DFT results

Task: estimate the SevenNet-0 (machine-learned potential) result for monoclinic PbSi5C3Ge3 (space group Cm).
Answer: shear modulus (Hill average) 25.89 GPa, Young's modulus (Hill average) 70.88 GPa, Poisson's ratio (Hill average) 0.369, longitudinal speed of sound in a polycrystal 4.926 km/s, transverse speed of sound in a polycrystal 2.244 km/s and elastic Debye temperature 297.7 K

Q: What does MACE-MPA-0 (machine-learned potential) give for monoclinic MoZrTi2Ge4 (space group C2/m)?
A: The shear modulus (Hill average) is 44.99 GPa, the Young's modulus (Hill average) is 119.5 GPa, the Poisson's ratio (Hill average) is 0.328, the longitudinal speed of sound in a polycrystal is 5.108 km/s, the transverse speed of sound in a polycrystal is 2.584 km/s and the elastic Debye temperature is 331.1 K.

Task: estimate the PET-OMat-S (machine-learned potential) result for TaC (space group F-43m).
Answer: shear modulus (Hill average) 57.51 GPa, Young's modulus (Hill average) 158.7 GPa, elastic constant C11 280.4 GPa, elastic constant C12 189.1 GPa and elastic constant C44 67.11 GPa
As measured, TaC (Fm-3m) has a shear modulus of 216 GPa (room-temperature experiment of Brown et al. 1966) and a Young's modulus of 560 GPa.

Task: estimate the PET-OMat-S (machine-learned potential) result for cubic Ge3As4 (space group P-43m).
Answer: shear modulus (Hill average) 28.13 GPa, Young's modulus (Hill average) 68.86 GPa, elastic constant C11 66.91 GPa, elastic constant C12 28.86 GPa, elastic constant C44 36.57 GPa and Poisson's ratio (Hill average) 0.224

Q: What does SevenNet-0 (machine-learned potential) give for rhombohedral Al4AgNiRu2 (space group R-3m)?
A: The shear modulus (Hill average) is 36.46 GPa, the Young's modulus (Hill average) is 101.5 GPa, the elastic constant C11 is 226.3 GPa, the elastic constant C12 is 155.0 GPa, the elastic constant C13 is 120.4 GPa and the elastic constant C33 is 182.6 GPa.

Q: What does PET-OMAD-S (machine-learned potential) give for tetragonal SnInAg6 (space group P4/mmm)?
A: The shear modulus (Hill average) is 20.97 GPa, the Young's modulus (Hill average) is 58.94 GPa, the elastic constant C11 is 120.1 GPa, the elastic constant C12 is 95.00 GPa, the elastic constant C13 is 96.12 GPa and the elastic constant C33 is 120.0 GPa.

Task: estimate the DFT-PBEsol result for rhombohedral InGaAsBi (space group R3m).
Answer: shear modulus (Hill average) 22.04 GPa, Young's modulus (Hill average) 57.29 GPa, elastic constant C11 81.20 GPa, elastic constant C12 34.48 GPa, elastic constant C13 27.71 GPa and elastic constant C33 87.04 GPa

Task: estimate the vdW-DF-cx result for InB3N4 (space group P-43m).
Answer: shear modulus (Hill average) 150.1 GPa, Young's modulus (Hill average) 379.5 GPa, elastic constant C11 443.0 GPa, elastic constant C12 180.5 GPa and elastic constant C44 164.2 GPa

Task: estimate the PET-OMat-S+D3(BJ) (machine-learned potential) result for HfSn3S3Se5 (space group Pm).
Answer: shear modulus (Hill average) 17.83 GPa, Young's modulus (Hill average) 45.46 GPa and Poisson's ratio (Hill average) 0.275

Task: estimate the DFT-PBEsol result for trigonal Al2GaN3 (space group P3m1).
Answer: shear modulus (Hill average) 114.4 GPa, Young's modulus (Hill average) 287.6 GPa, elastic constant C11 389.5 GPa, elastic constant C12 120.0 GPa and elastic constant C13 84.10 GPa

Task: estimate the MACE-MPA-0 (machine-learned potential) result for rhombohedral ZnMgO2 (space group R-3m).
Answer: shear modulus (Hill average) 76.29 GPa, Young's modulus (Hill average) 197.6 GPa and energy relative to the R3m structure 27.70 meV/atom

Q: What does DFT-PBEsol give for double perovskite InNaCs2Cl6?
A: The shear modulus (Hill average) is 12.23 GPa, the Young's modulus (Hill average) is 31.00 GPa, the elastic constant C11 is 43.90 GPa, the elastic constant C12 is 11.32 GPa and the elastic constant C44 is 10.08 GPa.

Q: What does PET-OMAD-S+D3(BJ) (machine-learned potential) give for monoclinic SnHfS2Se2 (space group Pm)?
A: The shear modulus (Hill average) is 24.84 GPa, the Young's modulus (Hill average) is 62.40 GPa and the Poisson's ratio (Hill average) is 0.256.

Q: What does DFT-PBE give for tetragonal ZnCdO2 (space group P-4m2)?
A: The shear modulus (Hill average) is 27.00 GPa, the Young's modulus (Hill average) is 74.80 GPa, the elastic constant C11 is 158.1 GPa, the elastic constant C12 is 63.91 GPa, the elastic constant C13 is 100.7 GPa and the elastic constant C33 is 134.2 GPa.

Task: estimate the PET-MAD-S 1.6 (machine-learned potential) result for cubic SnC (space group Fm-3m).
Answer: shear modulus (Hill average) 111.5 GPa, Young's modulus (Hill average) 269.9 GPa, elastic constant C11 265.0 GPa, elastic constant C12 100.6 GPa, elastic constant C44 136.7 GPa and Poisson's ratio (Hill average) 0.211

Q: What does MACE-MPA-0 (machine-learned potential) give for monoclinic ZnHgPb6Se8 (space group P2/m)?
A: The shear modulus (Hill average) is 14.57 GPa and the Young's modulus (Hill average) is 36.68 GPa.